trigonal Ba3Hf2SnO9 (barium hafnium tin oxide) [P-3m1], nitrogen substituting for oxygen (N_O) (next to 2 Hf), substitution level 1/18
functional: DFT-PBEsol
lattice constant a: 5.873 Å
lattice constant c: 7.213 Å
mean distance from the doped site to its 2 nearest neighbours: 2.143 Å
change in volume per atom: 0.650 %

trigonal TiWAlC (titanium tungsten aluminum carbide) [P-3m1]
functional: DFT (LDA)
lattice constant a: 2.987 Å
lattice constant c: 13.42 Å

MoS2, sheet
functional: DFT (LDA)
lattice constant a: 3.119 Å
height between the outermost atoms: 3.107 Å

rhombohedral ordered Hf0.6Zr0.4C [R-3m]
functional: DFT-PBEsol
lattice constant a: 3.275 Å
lattice constant c: 40.11 Å

BaSnF4 [P4/nmm], Bi substituting for Sn, 1 in 4
functional: PBE+D3(BJ)
lattice constant a: 4.429 Å
lattice constant c: 10.48 Å
mean distance from the doped site to its 5 nearest neighbours: 2.334 Å
change in volume per atom: -2.678 %

hexagonal ordered FeSn0.5Ge0.5 [P-6m2]
functional: DFT-PBEsol
lattice constant a: 5.057 Å
lattice constant c: 8.362 Å
density: 8.152 g/cm³
mean distance to the nearest neighbour: 2.488 Å
mean distance from Ge to its 6 nearest neighbours: 2.523 Å

trigonal Hf2TiS3Se3 [P3m1], phosphorus substituting for sulfur (P_S) (site 2 of 3), with 8.33% phosphorus
functional: PBE+D3(BJ)
lattice constant a: 3.586 Å
lattice constant c: 17.34 Å
mean distance from the doped site to its 3 nearest neighbours: 2.553 Å
change in volume per atom: -1.049 %

trigonal BaNa2S2 (barium sodium sulfide) [P-3m1], arsenic substituting for sulfur (As_S), substitution level 1/12
functional: DFT (r2SCAN)
lattice constant a: 4.581 Å
lattice constant c: 7.534 Å
mean distance from the doped site to its 7 nearest neighbours: 3.100 Å
change in volume per atom: 1.583 %

trigonal TiMoS2Se2 [P3m1], arsenic substituting for sulfur (As_S) (next to 3 Mo), with 25% arsenic
functional: r2SCAN+D3(BJ)
lattice constant a: 3.342 Å
lattice constant c: 12.37 Å
mean distance from the doped site to its 3 nearest neighbours: 2.513 Å
change in volume per atom: 0.838 %

Li2RhGa [F-43m]
functional: DFT-PBEsol
lattice constant a: 5.945 Å
density: 5.896 g/cm³
mean distance to the nearest neighbour: 2.574 Å
shortest distance between two atoms: 2.574 Å
observed: a = 6.032 Å

WC-type VN [P-6m2]
functional: DFT-PBEsol
lattice constant a: 2.710 Å
lattice constant c: 2.621 Å
density: 6.467 g/cm³
mean distance to the nearest neighbour: 2.041 Å
shortest distance between two atoms: 2.041 Å
observed: VN (NaCl type, Fm-3m): density 6.102 g/cm³ (X-ray density)

Sr2HfRuO6 [I4/m]
functional: DFT (LDA)
lattice constant a: 5.558 Å
lattice constant c: 7.980 Å

orthorhombic FeB (iron boride) [Pnma]
functional: DFT-PBEsol
lattice constant a: 5.318 Å
lattice constant b: 2.939 Å
lattice constant c: 3.958 Å
density: 7.156 g/cm³
mean distance to the nearest neighbour: 1.955 Å
mean distance from Fe to its 7 nearest neighbours: 2.120 Å
observed: a = 5.501, b = 2.948, c = 4.06 Å (powder X-ray diffraction, on the paper's own axes), density 6.75 g/cm³

trigonal GaAl3N3P [P3m1], zinc substituting for aluminum (Zn_Al) (site 3 of 3), with 8.33% zinc
functional: DFT-PBE
lattice constant a: 3.278 Å
lattice constant c: 11.05 Å
mean distance from the doped site to its 3 nearest neighbours: 2.072 Å
change in volume per atom: 0.159 %

SrAu2O4 [I41/a]
functional: DFT (r2SCAN)
lattice constant a: 6.219 Å
lattice constant c: 10.21 Å
observed: a = 6.182, c = 10.17 Å (diffraction)

orthorhombic Ir-Pt-Ni-Al compound IrPt2NiAl4 [Pmm2], cadmium substituting for aluminum (Cd_Al) (next to 6 Al, 2 Ir and 6 Pt), with 12.5% cadmium
functional: DFT-PBEsol
lattice constant a: 2.941 Å
lattice constant b: 4.328 Å
lattice constant c: 8.785 Å
mean distance from the doped site to its 14 nearest neighbours: 2.875 Å
change in volume per atom: 3.463 %

orthorhombic ordered Zr0.5Ti0.5Si2 [Amm2], aluminum substituting for silicon (Al_Si) (site 4 of 4), substitution level 1/20
functional: DFT (r2SCAN)
lattice constant a: 3.620 Å
lattice constant b: 3.622 Å
lattice constant c: 14.22 Å
mean distance from the doped site to its 10 nearest neighbours: 2.764 Å
change in volume per atom: 0.384 %

orthorhombic Fe-Co-Pt-Ni compound FeCoPtNi [Pmmm], aluminum substituting for nickel (Al_Ni), with 12.5% aluminum
functional: DFT-PBEsol
lattice constant a: 3.595 Å
lattice constant b: 3.587 Å
lattice constant c: 3.723 Å
mean distance from the doped site to its 12 nearest neighbours: 2.605 Å
change in volume per atom: 0.754 %

GaAlCO [P3m1], Zn substituting for Al, 1 in 9
functional: DFT-PBEsol
lattice constant a: 3.270 Å
lattice constant c: 5.066 Å
mean distance from the doped site to its 4 nearest neighbours: 2.196 Å
change in volume per atom: -0.016 %

δ′-NbN [P63/mmc]
functional: DFT-PBE
lattice constant a: 2.983 Å
lattice constant c: 5.562 Å
density: 8.286 g/cm³
mean distance to the nearest neighbour: 2.213 Å
mean distance from N to its 6 nearest neighbours: 2.213 Å
observed: a = 2.968, c = 5.548 Å (hexagonal); NbN (fcc, Fm-3m): density 8.4 g/cm³ (298 K)

trigonal ordered GaP0.25As0.75 [P3m1], tin substituting for gallium (Sn_Ga) (site 3 of 4), substitution level 1/16
functional: DFT-PBE
lattice constant a: 4.053 Å
lattice constant c: 13.23 Å
mean distance from the doped site to its 4 nearest neighbours: 2.623 Å
change in volume per atom: 2.341 %

monoclinic Sb2Se3 [C2/m]
functional: PBE+D3(BJ)
lattice constant a: 6.971 Å
lattice constant b: 4.024 Å
lattice constant c: 9.640 Å
density: 6.080 g/cm³
mean distance to the nearest neighbour: 2.836 Å
mean distance from Se to its 3 nearest neighbours: 2.859 Å
observed: Sb2Se3 (orthorhombic, Pnma): density 5.81 g/cm³ (298 K)

GaAlTe2, sheet
functional: DFT-PBE
lattice constant a: 4.121 Å
mean distance to the nearest neighbour: 2.602 Å
height between the outermost atoms: 5.058 Å
mean distance from Ga to its 4 nearest neighbours: 2.653 Å

tetragonal ordered Ge0.2Si0.8C [I-4], indium substituting for germanium (In_Ge), substitution level 1/4
functional: DFT-PBEsol
lattice constant a: 7.007 Å
lattice constant c: 4.430 Å
mean distance from the doped site to its 4 nearest neighbours: 2.150 Å
change in volume per atom: 1.522 %